Computed values

Formula & Symmetry & System & Method & Remark & Result & measured \\
\hline
RuSi2 & I4/mcm & - & GGA-PBEsol & - & average DOS within approximately ±0.2 eV of the Fermi level 0.427 states/eV per atom & - \\
WCu2Ni & P4/mmm & - & r²SCAN & - & average DOS within approximately ±0.2 eV of the Fermi level 1.221 states/eV per atom; mean Fermi speed 2.701 10⁵ m/s & - \\
AsCdSbSn & R3m & - & GGA-PBEsol & - & C33 73.35 GPa; C44 12.25 GPa; Poisson's ratio (Hill) 0.331; longitudinal sound velocity vl (polycrystalline) 3.444 km s⁻¹; shear sound speed (polycrystalline) 1.729 km s⁻¹; θD from elastic constants 183.9 K & - \\
Mo3PtS7Te & P3m1 & - & r2SCAN+D3(BJ) & - & average DOS within approximately ±0.4 eV of the Fermi level 0.245 states/eV per atom & - \\
Cd4S3Se & I4/mmm & - & r²SCAN & - & lowest ω_opt(Γ) (< 0 if imaginary) 52.17 cm^-1 & - \\
TiRu3 & Pm-3m & - & WC & without LO-TO splitting & highest optical phonon frequency at Γ 243 cm^-1 & - \\
MgTaCu2 & Fm-3m & - & r²SCAN & - & average DOS within approximately ±0.2 eV of the Fermi level 0.457 states/eV per atom; mean Fermi speed 5.139 10⁵ m/s; GH 64.93 GPa; VRH Young's modulus 169.1 GPa; C11 193.1 GPa; C12 117.5 GPa & - \\
RbSe2Y & R3m & - & HSE & - & calculated smallest valence-to-conduction band gap at the same k-point 3.571 eV & - \\
Mg3S4Sr & Cmmm & - & HSE & - & calculated VBM–CBM gap 3.23 eV & - \\
Pt4AgTiCu4 & Pmmm & -3% biaxial strain in the (100) plane & r²SCAN & - & average DOS within approximately ±0.2 eV of the Fermi level 0.400 states/eV per atom; ΔE vs. the undeformed cell 16.66 meV per atom; ⟨σ∥⟩ (tension positive) -6.335 GPa & - \\
ZrGe & Cmcm & - & HSE & - & volume 18.6 Å^3/atom & - \\
La2O2PSbZn2 & P4mm & [100] axis strained uniaxially by +3% & GAM & - & volume 21.1 Å^3/atom & - \\
BiCsNa2 & Pmmn & external pressure of 6 GPa & optB88-vdW & doubtful: the result may have an error that comes from the set-up or the analysis & lowest ω_opt(Γ) (< 0 if imaginary) 81.42 cm^-1 & - \\
K4Li4SSeTe2 & I4mm & - & HSEsol+SOC & - & electron band mass 0.29 m₀ & - \\
AuIrTe2 & R-3m & - & GGA-PBEsol & - & lowest ω_opt(Γ) (< 0 if imaginary) 53.49 cm^-1 & - \\
Bi2CdK4 & R-3m & - & WC & - & volume 45.6 Å^3/atom & - \\
CrW3 & Cmmm & - & HISS & without LO-TO splitting & highest optical phonon frequency at Γ 315 cm^-1 & - \\
HIRb4Te & I4mm & - & PET-MAD-S 1.6+D3(BJ) (machine-learned potential) & - & formation energy -1.15 eV atom⁻¹ & - \\
GaAl2BN4 & I-42m & at 3 GPa & GGA-PBEsol & - & calculated VBM–CBM gap 2.98 eV & - \\
AuYZr2 & P4mm & - & MACE-MPA-0 (machine-learned potential) & - & GH 34.26 GPa; VRH Young's modulus 89.55 GPa; C11 128.4 GPa; C12 36.84 GPa; C13 64.47 GPa; C33 108.1 GPa & - \\
WPd3 & P63/mmc & - & vdW-DF3-opt2 & - & volume 14.9 Å^3/atom & - \\
Zr6C3N2 & C2/m & - & r2SCAN+SOC & - & formation energy -1.40 eV atom⁻¹ & - \\
AlN & - & [0001], [11-20] shear strain component = +3.38% & r2SCAN+D3(BJ) & - & ΔE vs. the undeformed cell 4.553 meV per atom; shearing stress (τ) 4.185 GPa & - \\
ZrPdCuSn & F-43m & - & vdW-DF3-opt1 & - & average DOS within approximately ±0.2 eV of the Fermi level 0.358 states/eV per atom; mean Fermi speed 6.374 10⁵ m/s & - \\
STe4Zn5 & R3m & - & PET-MAD-S 1.6 (machine-learned potential) & without LO-TO splitting & highest optical phonon frequency at Γ 305 cm^-1 & - \\
AgAlO2 & P3m1 & - & HSE & - & formation energy -2.00 eV atom⁻¹ & - \\
Sn5S2Se2Te & R3m & - & PET-OMat-S (machine-learned potential) & - & volume 27.8 Å^3/atom & - \\
L12 FePd3 & Pm-3m & - & SevenNet-l3i5 (machine-learned potential) & - & lowest ω_opt(Γ) (< 0 if imaginary) 116.8 cm^-1 & - \\
CdP2 & Pna21 & - & HLE16 & - & average high-frequency dielectric constant 7.154; long-wavelength index of refraction (isotropic average) 2.675 & CdP2 (P43212): refractive index 3.422 (single crystal, at 632.8 nm, in the basal plane, 293 K); CdP2 (tetragonal): electronic permittivity 8.1 (single crystal, in the basal plane, 300 K, infrared reflectivity oscillator fit) \\
In4NSbAs2 & Pmm2 & - & r²SCAN & - & mean separation ⟨d⟩ between arsenic and its 4 closest neighbors 2.634 Å & - \\
GeIr & Pnma & - & PET-OMat-S (machine-learned potential) & - & formation energy -0.32 eV atom⁻¹ & formation enthalpy -66.21 kJ/mol (direct synthesis calorimetry) \\
AlInLa2 & Fm-3m & - & GGA-PBEsol & - & volume 28.1 Å^3/atom & - \\